When Rb2SrCdSb2 (P-4m2) (using the Rb2SrCdAs2 cell parameters) is calculated with vdW-DF3-opt2, the computed min. direct gap is 0.914 eV. When La2Bi4O9 (C2) is calculated with vdW-DF-C09 (remark: doubtful: it includes the strain energy of another functional's geometry), the E_form is -2.2 eV atom⁻¹. We ran vdW-DF-C09 on Zn2In2N2SO (Pm) (remark: doubtful: the gap is so narrow that the bands may be crossed or inverted) and found that its computed min. direct gap is 0.052 eV. When ordered Cd0.25Zn0.75O (R-3m) is calculated with SevenNet-0+D3(BJ) (machine-learned potential), the lowest ω_opt(Γ) (< 0 if imaginary) is 72.27 cm⁻¹. We ran r²SCANh on ordered In0.75Ga0.25Sb (P-4m2) and found that its computed Eg is 0.3 eV. We ran SevenNet-0 (machine-learned potential) on Co7Au (Fm-3m) and found that its volume is 12 A^3/atom. When BaBiSe2F (P4/nmm) is calculated with WC, the median optical transition energy E_med is 1.765 eV. We ran MACE-MPA-0 (machine-learned potential) on HgO (P6_3mc) (remark: doubtful: it relaxed to a cell whose proportions differ from the given one's by over 8%) and found that its energy difference ΔE vs. the rock salt (B1) structure is -49.17 meV/atom. When Rh4CuZnGa2 (I4mm) is calculated with SOGGA, the electronic density of states near the Fermi level (within about 0.4 eV) is 0.629 states/eV per atom. When VCr2 (P2_1/m) (using the VMo2 cell parameters) is calculated with DFT (r2SCAN), the ⟨dNN⟩ is 2.550 Å and the average Cr-site bond length (14 nearest neighbors) is 2.842 Å. We ran DFT (r2SCAN) on Ca4SnGeS6 (C2/m) (remark: doubtful) and found that its average electron effective mass is 0.19 m₀. We ran DFT (PBEsol) on Ta2V3N5 (P-6m2) and found that its electronic density of states near the Fermi level (within about 0.2 eV) is 0.113 states/eV per atom. When RbBeSb (P6_3/mmc) is calculated with PBEsol+D3, the volume is 28 A^3/atom. When In2GeTe (I-42d) is calculated with PET-OMat-S (machine-learned potential), the bulk modulus K is 34 GPa. We ran RPA@PBEsol on D022 VAl3 (remark: doubtful: it includes the strain energy of another functional's geometry) and found that its E_form is -0.3 eV atom⁻¹. Measurements on VAl3 (I4/mmm) find a formation enthalpy of -111 kJ/mol (at 298 K, by calorimetry). We ran vdW-DF on AlB4N2P3 (R3m) (remark: doubtful: it includes the strain energy of another functional's geometry) and found that its E_form is -0.3 eV atom⁻¹.